HSE06 run on Al2 As1 In1 P2 (010) surface in #8, thickness t = 4.0 Å finished: calculated band gap = 2.78 eV
HSE06 run on Ga1 In2 Se1 Te2 in #107 finished: calculated band gap = 0.00 eV
HSE06 run on MgTi4InN2 in P-6m2, (11-20) surface, 7.6 Å film finished: work function = 3.41 eV
vdW-DF-cx run on As8 Cd4 Ge3 Sn1 in #5 (remark: doubtful: it includes the strain energy of another functional's geometry) finished: energy of mixing from CdSnAs2 and CdGeAs2 in the I-42d structure = 3.723 meV/atom
LDA run on chalcopyrite silver gallium disulfide (110) surface in #122, thickness t = 12.0 Å finished: calculated smallest direct gap = 1.523 eV; vs experiment: bulk AgGaS2 (I-42d): band gap = 2.73 eV
PBEsol run on Pd1 V4 (100) surface in #69, thickness t = 10.7 Å finished: surface energy = 2.64 J/m²
HSE06 run on Cd3 Gd1 in #194 finished: density of states within about 0.2 eV of the Fermi level = 0.437 states/eV per atom, spin polarisation near the Fermi level = -13.22 %, largest spin moment on one atom = 7.235 μB
r2SCAN run on HfMoNb in P4/nmm finished: volume = 18.4 Å³ per atom
PBEsol run on F1 Pr1 S1 in #129, O substitutional on F, doped with 25% oxygen finished: lattice constant a = 3.866 Å, lattice constant c = 6.778 Å, mean distance from the doped site to its 8 nearest neighbours = 2.550 Å, change in volume per atom = -2.483 %
PBEsol run on ZrTi3N in Pm-3m finished: density of states within about 0.4 eV of the Fermi level = 0.941 states/eV per atom
r2SCAN run on Se3 V2 (010) surface in #8, thickness t = 15.5 Å (remark: doubtful: the reference from which the result counts may be unsound) finished: surface energy = -0.59 J/m²
TM run on Cu1 S4 Se4 Zr4 in #216 (remark: doubtful: it includes the strain energy of another functional's geometry) finished: formation energy = -1.39 eV per atom
r2SCAN run on A-type lanthanum sesquioxide (101̄1) surface, thickness t = 8.9 Å finished: ionization energy = 2.38 eV
HISS run on ordered Mg₀.₅Cd₀.₅S (112̄0) surface in #160, thickness t = 10.2 Å finished: calculated band gap = 3.64 eV
LDA run on O1 Sc3 in #193 finished: density of states within about 0.4 eV of the Fermi level = 1.123 states/eV per atom
r²SCAN+SOC run on As4 P3 S1 Y8 in #166, Sb substitutional on P, 1 out of 6 finished: density of states within about 0.4 eV of the Fermi level = 0.164 states/eV per atom
rVV10 run on Mo1 Nb1 S2 Se2 in #44, neutral vacant Nb site (next to 4 S and 2 Se), 24-atom simulation cell finished: density of states within about 0.4 eV of the Fermi level = 0.312 states/eV per atom
PBEsol run on Ag1 Cu8 (101̄1) surface in #148, thickness t = 7.6 Å finished: surface energy = 1.92 J/m²
LMBJ run on H6 Hf1 K2 in #189, Rb substitutional on K, 1 out of 12 finished: calculated widest gap near the Fermi level = 5.511 eV, calculated gap between filled and empty levels = 5.511 eV
r2SCAN run on Sn1 Te4 Zr1 in #74, neutral vacant Sn site, 24-atom simulation cell finished: density of states within about 0.4 eV of the Fermi level = 0.580 states/eV per atom
mBEEF run on Au1 Cl2 K1 (100) surface in #12, thickness t = 12.2 Å finished: electron affinity = 2.77 eV
PBEsol run on Ag5 Nb2 Pd3 Pt2 in #8 finished: volume = 15.8 Å³ per atom
HISS run on Ag1 Eu1 F1 Se1 (101) surface in #129, thickness t = 11.1 Å (remark: doubtful) finished: calculated band gap = 1.57 eV; vs experiment: bulk Ag1 Eu1 F1 Se1 (P4/nmm): band gap = 2.11 eV (powder, diffuse reflectance spectroscopy)
r²SCAN+rVV10 run on Ti5C4O in R-3m, Cl substituting for C (site 1 of 2), 1 in 16 finished: density of states within about 0.4 eV of the Fermi level = 0.306 states/eV per atom